{"formula": "NbN", "sg": "P63mc", "xc": "AM05", "atomic volume [Å³/atom]": 13.1, "lab value": "NbN (Fm-3m): volume 10.57 Å³/atom (diffraction)"}
{"formula": "Ga₂AlN₃", "sg": "P3m1, no. 156", "case": "ordering with P3m1 symmetry, 17% of pairs unlike", "xc": "r²SCAN", "atomic volume [Å³/atom]": 11.1}
{"formula": "HgZnSSe", "sg": "R3m, no. 160", "case": "+1% isotropic strain within the (0001) plane", "xc": "CHGNet 0.3.0 (machine-learned potential)", "strain-induced change in total energy [meV atom⁻¹]": 0.676, "average in-plane stress (σ_xx + σ_yy)/2 (tensile > 0) [GPa]": 0.362}
{"formula": "Fe (iron)", "sg": "Fm3̄m, no. 225", "xc": "r²SCAN", "remark": "doubtful: it includes the strain energy of another functional's geometry", "energy relative to the body-centred cubic (bcc) structure [meV atom⁻¹]": 976.3}
{"formula": "PtPdGeSi", "sg": "P21/m", "case": "+1% biaxial strain in the (100) plane, other dimensions held", "xc": "optB88-vdW", "DOS near E_F (about ±0.2 eV) [states/eV per atom]": 0.307, "strain-induced change in total energy [meV atom⁻¹]": 2.867, "average in-plane stress (σ_xx + σ_yy)/2 (tensile > 0) [GPa]": 2.564}
{"formula": "LuH3O3", "sg": "P63", "case": "+1.5% biaxial strain in the (11-20) plane", "xc": "GGA-PBE", "reciprocal of the direction-averaged inverse hole effective mass [m0]": 1.089}
{"formula": "ordered Ge₁.₅Si₁.₅N₄", "sg": "C2, no. 5", "xc": "LDA", "remark": "doubtful: it includes the strain energy of another functional's geometry", "heat of formation [eV atom⁻¹]": -0.96}
{"formula": "CoNi₃B₂", "sg": "Fmm2, no. 42", "case": "-1% axial strain in the [001] direction", "xc": "GGA-PBEsol", "magnetic moment [μB/atom]": 0.12}
{"formula": "AsNbO₄", "sg": "Pna2₁, no. 33", "case": "+0.8% axial strain in the [001] direction", "xc": "GGA-PBEsol", "calculated E_gap [eV]": 2.78}
{"formula": "PtPd2Co3Si3", "sg": "Amm2", "xc": "GGA-PBEsol", "ρ [g/cc]": 9.983, "average nearest-neighbour interatomic distance [Å]": 2.333, "a-axis length [Å]": 3.580, "b-axis lattice constant [Å]": 10.36, "lattice parameter c [Å]": 5.999, "average Pt-site bond length (15 nearest neighbors) [Å]": 2.787}
{"formula": "ordered SnS₁.₂₅Se₀.₇₅", "case": "two-dimensional structure", "xc": "GGA-PBE", "remark": "doubtful", "CBM depth below vacuum [eV]": 4.96}
{"formula": "HfZrNb₂N₄", "sg": "Pmm2, no. 25", "xc": "r²SCAN+rVV10", "calculated E_gap [eV]": 0.00}
{"formula": "MgCdGa₄O₈", "sg": "F4̄3m, no. 216", "case": "-2% isotropic strain within the (001) plane", "xc": "rSCAN", "calculated lowest direct band-gap energy E_dir [eV]": 2.712}
{"formula": "LiFe₂ZnAs₂", "sg": "P4mm, no. 99", "xc": "GGA-PBE", "elastic stiffness coefficient c33 [GPa]": 179.4, "elastic stiffness coefficient c44 [GPa]": 35.56}
{"formula": "MnWO₄ (manganese tungstate)", "sg": "P2/c, no. 13", "xc": "GGA-PBE", "magnetic moment [μB/atom]": 0.83}
{"formula": "CrFe₂CoNi₈", "sg": "P4/mmm, no. 123", "xc": "MACE-MPA-0 (machine-learned potential)", "lowest ω_opt(Γ) (< 0 if imaginary) [1/cm]": 108.5}
{"formula": "alpha-cadmium orthotellurate", "case": "-1% isotropic strain within the (001) plane", "xc": "GGA-PBEsol", "electron effective mass [m0]": 0.17}
{"formula": "ordered InP₀.₃₇₅As₀.₆₂₅", "sg": "Pm, no. 6", "case": "-1% isotropic strain within the (001) plane", "xc": "HSE", "calculated lowest direct band-gap energy E_dir [eV]": 0.759}
{"formula": "Ga₂AlAs₃", "sg": "Imm2, no. 44", "xc": "GFN1-xTB (tight binding)", "bulk modulus K [GPa]": 59}
{"formula": "CdHgPCl", "sg": "Pmm2", "case": "+2.4% biaxial strain in the (010) plane, other dimensions held", "xc": "r²SCAN+rVV10", "remark": "doubtful", "reciprocal of the direction-averaged inverse hole effective mass [m0]": 0.504}
{"formula": "Zn2HgS2Se", "sg": "Cm", "xc": "GGA-PBE", "calculated E_gap [eV]": 0.66}
{"formula": "PbMgSeTe", "sg": "R3m", "xc": "GGA-PBEsol", "atomic volume [Å³/atom]": 26.9}
{"formula": "La₂ScTiO₆", "sg": "Pm, no. 6", "xc": "r²SCAN", "magnetic moment [μB/atom]": 0.10}
{"formula": "rock-salt tin arsenide", "case": "strained +2.4% in shear between [110] and [001]", "xc": "GGA-PBEsol", "remark": "doubtful: the k-mesh, or the interpolation on it, may be too coarse", "strain-induced change in total energy [meV atom⁻¹]": 0.900, "shear stress [GPa]": 0.604}
{"formula": "B2 NbRu", "xc": "r²SCAN", "atomic volume [Å³/atom]": 15.8, "lab value": "volume 16.14 Å³/atom (diffraction)"}
{"formula": "rock-salt ZrN", "sg": "Fm-3m", "xc": "optB88-vdW", "remark": "without LO-TO splitting", "ω_max(Γ) [1/cm]": 474}
{"formula": "Co₆ZrSiGe₅", "sg": "P6mm, no. 183", "xc": "GGA-PBEsol", "atomic volume [Å³/atom]": 12.7}
{"formula": "ordered SnS₁.₅Se₀.₅", "case": "two-dimensional structure", "xc": "r²SCAN", "remark": "doubtful", "ionization potential (IP) [eV]": 6.77}
{"formula": "Sr₂YTaF₁₂", "sg": "C222, no. 21", "xc": "GGA-PBEsol", "calculated lowest direct band-gap energy E_dir [eV]": 4.602}
{"formula": "stannite silver zinc tin sulfide", "case": "+0.75% isotropic strain within the (110) plane", "xc": "TASK", "calculated lowest direct band-gap energy E_dir [eV]": 1.139}
{"formula": "Y2ScInN4", "sg": "P2/m", "xc": "GGA-PBEsol", "remark": "doubtful", "static dielectric constant": 59.8}
{"formula": "Ta₃SbO₁₀", "sg": "P4mm, no. 99", "xc": "SevenNet-l3i5 (machine-learned potential)", "heat of formation [eV atom⁻¹]": -2.32}